LiRuF6 (R-3): calculated and measured properties

### Lattice constant a
| source | value | notes |
|---|---|---|
| DFT (r2SCAN) | 5.031 Å | calculated |
| hybrid DFT (HSE06) | 5.316 Å | calculated |
| DFT (PBE) | 5.297 Å | calculated |
| lab | 5.074 Å | 299 K, synchrotron powder XRD |

### Lattice constant c
| source | value | notes |
|---|---|---|
| DFT (r2SCAN) | 13.5 Å | calculated |
| DFT (PBE) | 13.65 Å | calculated |
| hybrid DFT (HSE06) | 13.49 Å | calculated |
| lab | 13.524 Å | 299 K, synchrotron powder XRD |